Simulation summary

| Compound | Space group | Case | experiment | Method | Remark | Result |
|---|---|---|---|---|---|---|
| CsCl-type CoGa | - | +2.4% uniaxial strain parallel to [001] | - | r²SCAN | doubtful: the average over energy may be far from the value at the Fermi level itself, and can even change the other way | density of states within about 0.2 eV of the Fermi level 0.556 states/eV per atom |
| C<sub>5</sub>H<sub>13</sub>Cl<sub>3</sub>N<sub>2</sub>Cd | P2<sub>1</sub>, no. 4 | - | - | r2SCAN+D3(BJ) | doubtful | hole mass (harmonic mean over directions) 3.190 m_e |
| KMg<sub>4</sub>PAs<sub>2</sub> | P4/mmm, no. 123 | - | - | PBEsol | - | bulk modulus 29 GPa |
| Zr2Mn | I4/mmm | - | - | PBEsol | - | density of states within about 0.2 eV of the Fermi level 1.305 states/eV per atom; mean Fermi velocity 2.512 10⁵ m/s |
| BaAl<sub>2</sub>ZrO<sub>6</sub> | R32, no. 155 | - | - | r²SCAN | doubtful: two programs disagree under PBEsol | mean electron mass 1.87 electron masses |
| ZrCo<sub>5</sub> | F-43m, no. 216 | - | - | WC | doubtful: it includes the strain energy of another functional's geometry | energy of formation -0.16 eV per atom |
| inverse Heusler Fe2CoSi | F-43m | +2% biaxial strain in the (001) plane | - | HSE12s | - | calculated band gap 0.00 eV |
| La<sub>4</sub>Rh<sub>4</sub>InGa | C2/m, no. 12 | - | - | r²SCAN | - | volume 22.7 Å³ per atom |
| Mg<sub>4</sub>In<sub>3</sub>Ge | P4/mmm, no. 123 | - | - | AM05 | doubtful | density of states within about 0.2 eV of the Fermi level 0.391 states/eV per atom |
| pyrite-type MgTe2 | Pa-3 | - | volume = 28.89 Å³/atom (diffraction) | PET-OMat-S (machine-learned potential) | - | volume 30.0 Å³ per atom |
| Au3BiTe4 | I4/mmm | - | - | HSE06 | - | calculated band gap 0.00 eV |
| FePd<sub>2</sub>Cu | I4/mmm, no. 139 | ↑↑ spin arrangement | - | r²SCAN | - | volume 13.5 Å³ per atom |